Calculated properties

AM05 run on wurtzite ZnTe (P63mc), -1.5% biaxial strain in the (11-20) plane finished: hole mass (harmonic mean over directions) = 0.236 m_e; vs experiment: unstrained ZnTe (phase not stated): hole mass 0.6 m_e (300 K, zincblende and wurtzite not distinguished)
GGA-PBEsol run on FeIr₃ (Cmcm, orthorhombic) finished: density of states within about 0.4 eV of the Fermi level = 1.082 states/eV per atom, largest spin moment on one atom = 2.295 μB
vdW-DF2 run on NaO₂Cl (Cmcm, orthorhombic) (remark: without LO-TO splitting) finished: highest zone-center phonon frequency = 692 cm-1
r²SCAN run on TaAsTe (P4/nmm, tetragonal), in the TaAsSe lattice finished: mean distance to the nearest neighbour = 2.715 Å, mean distance from the Te site to its 5 nearest neighbours = 2.918 Å
SevenNet-0 (machine-learned potential) run on Ni (nickel), +0.5% equibiaxial strain in (110) finished: energy relative to the unstrained cell = 0.632 meV/atom, mean in-plane stress, positive in tension = 1.878 GPa
MACE-MPA-0 (machine-learned potential) run on PbSnS3 (P4/mbm) finished: volume = 25 Å³/atom
r²SCAN run on ordered SnS₀.₂Te₀.₈ (R3̄m, rhombohedral), P = 2 GPa finished: computed band gap = 0.0 eV
PET-OMat-S (machine-learned potential) run on CePt (Cmcm, orthorhombic) finished: volume = 24 Å³/atom; vs experiment: volume 23.78 Å³/atom (diffraction)
HSE run on Cr₂Ru (Fd3̄m, cubic) finished: computed band gap = 0.0 eV
mBEEF run on Cr₃Co (Pm3̄n, cubic), ε_[001] = +1.6%, uniaxial finished: density of states within about 0.2 eV of the Fermi level = 0.902 states/eV per atom, spin polarisation near the Fermi level = 0.98 %, largest spin moment on one atom = 1.345 μB
PET-OMat-S (machine-learned potential) run on BaAgAl₃ (I4mm, tetragonal) finished: lowest optical phonon at the zone centre (negative if imaginary) = 84.70 cm⁻¹
GGA-PBEsol run on MoPdNi₂Ge₂ (P4mm, tetragonal), strained +5.4% in shear between [110] and [001] finished: density of states within about 0.2 eV of the Fermi level = 0.849 states/eV per atom, energy relative to the unstrained cell = 6.944 meV/atom, shear stress = 3.052 GPa